First-principles data

We ran r²SCAN+rVV10 on Sn2Se3 [C2/m, No. 12] and found that its total magnetic moment per atom is 0.00 μ_B/atom.

We ran r²SCAN on Y5Cu4Sb3 [P-3m1, No. 164] (elements: metals) and found that its energy cost of the most favourable interchange of two atoms of different species is 1.26 eV.

When Ni12Zn9Sn2Ge [Cm, No. 8] is calculated with r²SCAN, the average volume per atom is 12.3 A^3/atom.

We ran r²SCAN+U on Ba16CrV7F48 [P-1] and found that its shear modulus G is 18 GPa and its Young's modulus E is 46 GPa.

When Ti3Al2C2 [R-3m, No. 166] (treated as non-magnetic) is calculated with r²SCAN, the average volume per atom is 13.1 A^3/atom.

We ran r²SCAN on ScNiAl [Pnma] and found that its shear modulus G is 41 GPa and its Young's modulus E is 111 GPa.

When Bi2O3 [Pa-3, No. 205] is calculated with r²SCAN, the bulk modulus B is 38 GPa. When Bi2O3 (alpha, monoclinic, P21/c) is measured, the bulk modulus is 85.4 GPa (powder, 300 K, high-pressure synchrotron XRD).

We ran r²SCAN+rVV10 on KZr2Se4 [Pnma, No. 62] and found that its total magnetic moment per atom is 0.00 μ_B/atom.

We ran r²SCAN+rVV10 on CdS [P63/mmc, No. 194] and found that its bulk modulus B is 85 GPa. Experiment gives CdS (wurtzite, P63mc) a bulk modulus of 62.6 GPa.

We ran r²SCAN+rVV10 on Cs2Li4SrGe24P24 [P4/m, No. 83] and found that its calculated minimum direct band gap is 1.51 eV.

We ran HSE on hexagonal Ho(OH)3 (remark: 4f levels left out) and found that its calculated minimum direct band gap is 5.52 eV.

We ran r²SCAN on MgCd3S4 [Pm-3m] and found that its electronic dielectric permittivity εel (r2SCAN meta-GGA) is 7.03.

We ran r²SCAN on CaZn(NH2)2F2 [Cmcm, No. 63] and found that its EST (hole) is 0.92 eV and its depth of the in-gap state of the self-trapped hole is 2.37 eV.

We ran r²SCAN+rVV10 on CsRb5Mg5Br2Cl14 [Cmc21, No. 36] and found that its total magnetic moment per atom is 0.00 μ_B/atom.

When CsYTe4 [P4/nmm, No. 129] is calculated with r²SCAN+rVV10, the density is 5.71 g/cc, the formation energy ΔEcp relative to the most competing phases is 72 meV atom⁻¹, the E_coh is 3.56 eV/atom and the D(EF) is 0.18 per eV per atom.

When a (010) slab of K4W4O13 [Cmcm, No. 63] is calculated with r²SCAN, the molecular H2 adsorption energy (DFT, r2SCAN) is -0.05 eV.

When RbTaNb2O8 [P2/c, No. 13] is calculated with r²SCAN+rVV10, the ΔEf is -2.90 eV/atom.

When Ba3IrTe5 [P63/mcm] is calculated with r²SCAN, the bulk modulus B is 31 GPa.

When a (0001) slab of Zr13Hg6N8 [R-3m, No. 166] is calculated with r²SCAN, the work function Φ is 4.47 eV.

We ran r²SCAN+rVV10 on a (11-20) slab of LaGe2 [P6/mmm, No. 191] and found that its γ_surf is 0.78 J m-2.

We ran r²SCAN on a (20-1) slab of Ba16OsW7O40 [Cm, No. 8] (remark: may be polar) and found that its γ_surf is 0.56 J m-2.

When a (20-1) slab of V3O [C2/m, No. 12] is calculated with r²SCAN, the γ_surf is 2.35 J m-2.

When Hf15Ni29CdAl15 [I-4, No. 82] is calculated with r²SCAN, the average volume per atom is 14.0 A^3/atom.

We ran r²SCAN (on a learned potential's structures, which DFT didn't relax again where its forces were small, with any size correction from that potential's own relaxations) on MnMoO4 [Cmcm, No. 63] (ion: H, by: interstitial, directions: 1) and found that its Em (H_i, lowest-barrier path) is 0.12 eV.

We ran r²SCAN on interstitial Cu (Cu_{i}) in CdZnSeS [R3m, No. 160] and found that its lattice volume expansion due to a single copper interstitial is 15.9 Å^3 and its change in total cell magnetisation on addition of one copper atom is 0.00 μ_B.

We ran r²SCAN+rVV10 on Sr [Fm-3m] and found that its ΔEf is 0.00 eV/atom.

When a (010) slab of Na3SrBi4OSe7 [P1, No. 1] is calculated with r²SCAN, the molecular H2O adsorption energy (DFT, r2SCAN) is -0.54 eV.

When Ru2NbSn [I4/mmm, No. 139] is calculated with r²SCAN, the total magnetic moment per atom is 0.00 μ_B/atom.

We ran r²SCAN on MgHf2N2 [P-3m1, No. 164] and found that its total magnetic moment per atom is 0.00 μ_B/atom.

We ran r²SCAN+rVV10 on the (10-14) surface of KLaS2 [R-3m] and found that its ionization potential (IP) is 4.95 eV.

When Sr11YTi8O28 [Cm, No. 8] is calculated with r²SCAN+rVV10, the bulk modulus B is 156 GPa.

When Ge7Se12Cl4 [P-4, No. 81] is calculated with G0W0 from r²SCAN, the calculated G₀W₀ gap is 3.20 eV.